Simulation summary

Mg3Zn2S5 (space group Immm), -3% uniaxial strain along [010] | PBE (remark: doubtful) | reciprocal of the direction-averaged inverse hole effective mass 0.687 mₑ
Mo3 S5 Te1, free-standing 2D crystal, biaxial strain ε∥ = +2% | vdW-DF2 (remark: doubtful) | EA 4.59 eV
SnZn3O4 (space group P3m1) | MACE-MPA-0 (machine-learned potential) (remark: without LO-TO splitting) | highest Γ-point phonon frequency 543 cm-1
Cd2 S1 Te1 (space group P4̄m2), biaxial ε∥ = +1.5%, (110) plane | PBE | strain perpendicular to the (110) plane -2.022 %
Al2 In4 P1 Sb5 (space group P3m1) | SevenNet-0 (machine-learned potential) | bulk modulus K 42 GPa
Cr1 Si2 (space group I4/mmm) | MACE-MPA-0 (machine-learned potential) | Debye temperature derived from elastic moduli 772.8 K; vs expt.: Cr1 Si2 (P6222): Debye temperature = 793 K (single crystal, from elastic constants, from the single-crystal elastic constants of Nakamura)
Ag1 Cu1 (space group P3m1), under biaxial strain of -2.25% in the (112̄0) plane, other dimensions fixed | LDA | calculated electronic band gap 0.00 eV
Ba2 La1 O6 Ta1 (space group C2/m) | PBE | lattice parameter a 10.61 Å | b-axis length 6.144 Å | length of lattice vector c 6.208 Å | mass density 6.925 g cm⁻³ | mean NN distance 2.200 Å | conventional unit-cell parameter β 125.1 deg
C2 Si1 Ti1 (space group P3m1) | PET-MAD-S 1.6 (machine-learned potential) | lowest optical-branch frequency at the BZ center (negative for an imaginary mode) 122.4 cm-1
GeSiO4 (space group C2) | rSCAN | electron band mass 0.61 mₑ
Co8 Nb3 Ta1 (space group R3m), biaxial ε∥ = +1.5%, (0001) plane | PBEsol | strain perpendicular to the (0001) plane -0.988 %
Ag2 S4 Sn1 Sr1 (space group C2/m) | PET-OMat-S (machine-learned potential) | atomic volume 22.4 Å³ per atom
Ge3 Si13 (space group Cm), under biaxial strain of +1.6% in the (001) plane, other dimensions fixed | HSE06@PBE | calculated electronic band gap 1.04 eV
NbMoCo2 (space group Cmmm) | PET-OMat-S (machine-learned potential) | bulk modulus K 217 GPa
alpha-LiAlO2 (space group R-3m), -0.75% biaxial strain in the (0001) plane | MACE-MPA-0 (machine-learned potential) | energy difference ΔE with respect to the unstrained lattice 1.540 meV/atom | average of the two in-plane principal stresses (tension taken as positive) -4.013 GPa
As1 In3 N1 P1 (space group P3m1) | PBE | atomic volume 23.8 Å³ per atom
Na1 O15 V6 (space group Cm) | PBE+U | max. atomic spin moment ms 0.580 Bohr magnetons
Cd3Mg4S4Se3 (space group R3m), +1.2% biaxial strain in the (11-20) plane | PBEsol (remark: doubtful: the differences between the cells may be largely numerical noise or rounding) | electron band mass 0.16 mₑ
InGa2N3 (space group Cm), +3% biaxial strain in the (001) plane | PBEsol | lattice parameter a 17.71 Å | b-axis length 3.389 Å | length of lattice vector c 5.284 Å | mass density 6.206 g cm⁻³ | mean NN distance 1.991 Å | shortest center-to-vertex distance in the N coordination polyhedron 1.924 Å
Ge6 Mn4 Pd7 (space group Im3̄m) | PBE | net magnetic moment μ 0.99 μB/atom
Ti1 Y1 Zr2 (space group P3m1) | PBE | DOS within ~0.4 eV of EF 1.328 states/eV per atom
Re1 S1 Se1 (space group P1̄), under biaxial strain of +2% in the (001) plane, other dimensions fixed | GLLB-SC | calculated electronic band gap 1.42 eV; vs expt.: unstrained Re1 S1 Se1 (alloy, P-1): optical gap = 1.39 eV (exciton peak in optical absorption)
Au3 Ge4 In1 (space group P3̄m1) | PBEsol | ΔEf 0.06 eV atom⁻¹
skippenite (Bi₂Se₂Te) (space group R3̄m), [112̄0] axis strained by +1.6%, remaining dimensions unchanged | PET-MAD-S 1.6+D3(BJ) (machine-learned potential) | energy difference ΔE with respect to the unstrained lattice 1.718 meV/atom | uniaxial stress (tension positive) 1.089 GPa